We ran GGA-PBEsol on a neutral Sc interstitial in Sc$_2$Se (space group P-3m1) (27 atoms per supercell) (remark: doubtful: a label or description may not fit the structure that was computed) and found that its average DOS within approximately ±0.4 eV of the Fermi level is 1.005 states/eV per atom.
When Ag at the Fe position (next to 8 Fe) in Fe$_9$PtNi$_2$ (space group P4/mmm) (1 in every 18 substituted) is calculated with r²SCAN, the average DOS within approximately ±0.4 eV of the Fermi level is 0.812 states/eV per atom, the degree of spin polarisation around E$_F$ is -68.69 % and the maximum local spin moment is 2.990 Bohr magnetons.
When Ba$_8$RhPt$_3$ (space group R-3m) is calculated with MS0, the average DOS within approximately ±0.4 eV of the Fermi level is 0.583 states/eV per atom.
We ran r²SCAN on Pd at the Ir position in MgIrCuAl (space group F-43m) (1 in every 8 substituted) (remark: doubtful) and found that its average DOS within approximately ±0.4 eV of the Fermi level is 0.357 states/eV per atom.
We ran r²SCAN on As at the Au position in yuanjiangite (AuSn) (1 in every 16 substituted) and found that its average DOS within approximately ±0.4 eV of the Fermi level is 0.364 states/eV per atom.
When LaTi$_2$Rh$_2$ (space group I4/mmm) is calculated with GGA-PBEsol, the average DOS within approximately ±0.4 eV of the Fermi level is 0.900 states/eV per atom.
We ran GAM on Ga at the Si position in HfNi$_4$Si$_2$ (space group P4$_2$/mnm) (1 in every 8 substituted) and found that its average DOS within approximately ±0.4 eV of the Fermi level is 0.760 states/eV per atom.
When Cd at the Ti position in A15 Ti$_3$Pt (dopant: Cd, 4.17%) is calculated with TASK, the average DOS within approximately ±0.4 eV of the Fermi level is 0.994 states/eV per atom.
We ran r2SCAN+rVV10 on Ti$_2$NiZn$_5$ (space group I4/mmm) and found that its average DOS within approximately ±0.4 eV of the Fermi level is 0.622 states/eV per atom.
We ran HISS on In substituting for Sn in Zr6PdSn2 (space group P31m) (1 in 6) and found that its average DOS within approximately ±0.4 eV of the Fermi level is 0.613 states/eV per atom.
When Ge$_{13}$C (space group I-4m2) is calculated with rev-vdW-DF2, the average DOS within approximately ±0.4 eV of the Fermi level is 0.087 states/eV per atom.
When Mn at the In position (11-fold site) in Ni$_2$In$_3$ (space group P-3m1) (1 in every 18 substituted) is calculated with r²SCAN (remark: doubtful: the average over energy may be far from the value at the Fermi level itself, and can even change the other way), the average DOS within approximately ±0.4 eV of the Fermi level is 0.351 states/eV per atom.
We ran DFT-LDA on a neutral Al monovacancy (next to 8 Al, 3 Nb and 1 Ti) in TiNbWAl$_9$ (space group Cm) (36 atoms per supercell) and found that its average DOS within approximately ±0.4 eV of the Fermi level is 0.367 states/eV per atom.
We ran AM05 on neutral Ge on the Au site (next to 6 Sb) in Au$_4$GeSb$_3$ (space group Pm-3m) (32 atoms per supercell) (remark: doubtful) and found that its average DOS within approximately ±0.4 eV of the Fermi level is 0.475 states/eV per atom.
We ran GGA-PBEsol on As at the Ge position (site 1 of 2) in Y$_8$AuGe$_5$ (space group I-4) (1 in every 10 substituted) and found that its average DOS within approximately ±0.4 eV of the Fermi level is 0.587 states/eV per atom.
When SrIrCoO$_6$ (space group P312) is calculated with optB88-vdW, the average DOS within approximately ±0.4 eV of the Fermi level is 0.697 states/eV per atom.
When Pb at the Ga position in GaSn$_2$Sb (space group I-42d) (1 in every 8 substituted) is calculated with GGA-PBEsol, the average DOS within approximately ±0.4 eV of the Fermi level is 0.203 states/eV per atom.
We ran r2SCAN-L on Cd at the Ag position in SrMg$_4$AgZn$_2$ (space group R-3m) (dopant: Cd, 14.3%) and found that its average DOS within approximately ±0.4 eV of the Fermi level is 0.441 states/eV per atom.
We ran GGA-PBEsol on 2H-silver nickel oxide (space group P6$_3$/mmc) and found that its average DOS within approximately ±0.4 eV of the Fermi level is 0.532 states/eV per atom, its degree of spin polarisation around E$_F$ is 53.38 % and its maximum local spin moment is 0.612 Bohr magnetons. Measurements on AgNiO2 (2H delafossite, charge-ordered tripled cell, P6322) find an ordered moment of 1.552 μB (for Ni, 4 K, neutron powder diffraction).
We ran HSEsol on TaMoS$_4$ (space group Pmma) and found that its average DOS within approximately ±0.4 eV of the Fermi level is 0.296 states/eV per atom.
We ran rVV10 on NbMoCu$_2$Al$_8$ (space group P312) and found that its average DOS within approximately ±0.4 eV of the Fermi level is 0.608 states/eV per atom.
We ran HSEsol on TaRh6Pt5 (space group Cmmm) and found that its average DOS within approximately ±0.4 eV of the Fermi level is 0.728 states/eV per atom.
When a neutral Sn monovacancy (site 3 of 3) in Sn$_4$S$_3$SeTe$_4$ (space group Cm) (48 atoms per supercell) is calculated with GGA-PBEsol, the average DOS within approximately ±0.4 eV of the Fermi level is 0.401 states/eV per atom.
We ran GGA-PBEsol on Zr$_4$AlC$_2$Sb (space group P-6m2) and found that its average DOS within approximately ±0.4 eV of the Fermi level is 0.416 states/eV per atom.
When Ba$_2$MgAu (space group R3m) is calculated with HSE, the average DOS within approximately ±0.4 eV of the Fermi level is 0.809 states/eV per atom.
We ran GGA-PBEsol on Pt substituting for Ni in WNi4 (space group C2/m) (1 in 24) and found that its average DOS within approximately ±0.4 eV of the Fermi level is 1.006 states/eV per atom.
We ran HSE on Tl at the In position (next to 4 In and 2 Se) in diindium selenide (space group C2/m) (1 in every 16 substituted) and found that its average DOS within approximately ±0.4 eV of the Fermi level is 0.112 states/eV per atom.
When Ge substituting for Pt in L12 Pt3In (space group Pm-3m) (1 in 24) is calculated with HSE, the average DOS within approximately ±0.4 eV of the Fermi level is 0.390 states/eV per atom.
We ran r²SCAN on CrPt$_{12}$Pd$_3$ (space group P4/mmm) and found that its average DOS within approximately ±0.4 eV of the Fermi level is 1.312 states/eV per atom, its degree of spin polarisation around E$_F$ is 18.78 % and its maximum local spin moment is 3.070 Bohr magnetons.
When BaCaMn$_4$Bi$_4$ (space group Pm) is calculated with r2SCAN+rVV10 (remark: not the ground state), the average DOS within approximately ±0.4 eV of the Fermi level is 0.417 states/eV per atom, the degree of spin polarisation around E$_F$ is 12.91 % and the maximum local spin moment is 4.380 Bohr magnetons.
When Pb substituting for Mn in L12 MnNi3 (space group Pm-3m) (1 in 8) is calculated with TM, the average DOS within approximately ±0.4 eV of the Fermi level is 0.858 states/eV per atom, the degree of spin polarisation around E$_F$ is -5.34 %, the total spin magnetic moment of the cell is 37.5 Bohr magnetons and the maximum local spin moment is 3.435 Bohr magnetons.
When Co at the Mn position (site 1 of 2) in WMn$_2$ (space group P6$_3$/mmc) (dopant: Co, 12.5%) is calculated with HSE12, the average DOS within approximately ±0.4 eV of the Fermi level is 0.537 states/eV per atom.